DFT results

Ti4AlN3 MAX phase, +1% biaxial strain in the (10-10) plane by optPBE-vdW => V/N 11.6 Å3/atom; vs expt.: unstrained Ti4AlN3 (P63/mmc): volume = 11.33 Å³/atom (diffraction)
CClF3 (Cmc21), at 3 GPa by rVV10 => V/N 13.0 Å3/atom
Hf2MnNi3 (R-3m, #166), spins up-up-down-down by r2SCAN meta-GGA => density of states within about 0.4 eV of the Fermi energy 0.792 states/eV per atom, highest spin moment of any atom 3.185 μ_B
LuMn2Sn2 (I4/mmm, #139) by HISS (remark: not the ground state) => magnetization M 0.00 μB/atom
Fe3Ni2 (R-3m, #166) by EAM (force field) => compression modulus 130 GPa; vs expt.: Fe0.60Ni0.40 (alloy, Fm-3m): bulk modulus = 129 GPa (paramagnetic-state modulus)
SnHg2Zn3S6 (C2) by DFT-LDA => density of states within about 0.4 eV of the Fermi energy 0.138 states/eV per atom
C5H9NSe3S (P1) by rVV10 => m_e* 1.57 m₀
C6H10Te6 (C2, #5), at 6 GPa by r2SCAN+D3(BJ) => density ρ 4.977 g/cm³, average nearest-neighbour interatomic distance 1.412 Å, average distance from the Te site to its first coordination shell 2.008 Å
MoZn5 (P-62m) by r2SCAN meta-GGA => compression modulus 123 GPa
HfPd (P4/nmm, #129), +1.5% biaxial strain in the (110) plane by optB88-vdW => density of states within about 0.2 eV of the Fermi energy 0.869 states/eV per atom
V8CrFe3 (C2/m, #12) by DFT (PBEsol) => density of states within about 0.4 eV of the Fermi energy 1.001 states/eV per atom, spin polarisation in the vicinity of the Fermi level 13.38 %, highest spin moment of any atom 1.160 μ_B
Fe6PtNi2 (P-3m1, #164) by EAM (force field) => stiffness matrix element C44 37.53 GPa, Poisson's ratio (Voigt–Reuss–Hill average) 0.374, longitudinal sound velocity v_l (polycrystalline) 4.363 km s⁻¹, S-wave velocity of the polycrystalline material 1.955 km s⁻¹, Debye characteristic temperature from elastic data 288.7 K